SCAN gives AgAsSe2 (space group R-3m) an energy of formation of -0.09 eV per atom. As measured, AgAsSe2 (phase not stated) has a formation enthalpy of -54.4 kJ/mol (298 K, EMF). vdW-DF3-opt2 predicts that pyrochlore neodymium zirconate has an energy of formation of -3.67 eV per atom. Experimentally, it has a formation enthalpy of -967.24 kcal/mol (298 K). vdW-DF2 gives Co3Al2Si3O12 (space group Ia-3d) a spin moment of Co of 2.55 μB. DD-r2SCANH with spin-orbit coupling predicts that BaCuTeF (space group P4/nmm) (on the r2SCAN structure) has a theoretical least direct gap of 2.07 eV. In experiments on it, the band gap is 2.3 eV (P4/nmm, 298 K, bulk). vdW-DF-cx predicts that tetragonal titanium beryllide has a lattice constant a of 7.333 Å and a lattice constant c of 4.166 Å. When it is measured, a = 7.35 Å (Mn12Th type). BEEF-vdW gives CaZnOS (calcium zinc oxysulfide) (space group P63mc) an energy of formation of -1.93 eV per atom. B3LYP predicts that UO2 (urania) (space group Fm-3m) has a theoretical least direct gap of 2.65 eV. When UO2 (Fm-3m) is measured, the band gap is 2.0 eV (fluorite). r2SCAN predicts that monoclinic NiP2 (space group C2/c) has a volume of 14.7 Å³ per atom. When NiP2 (C2/c) is measured, the volume is 14.59 Å³/atom (diffraction).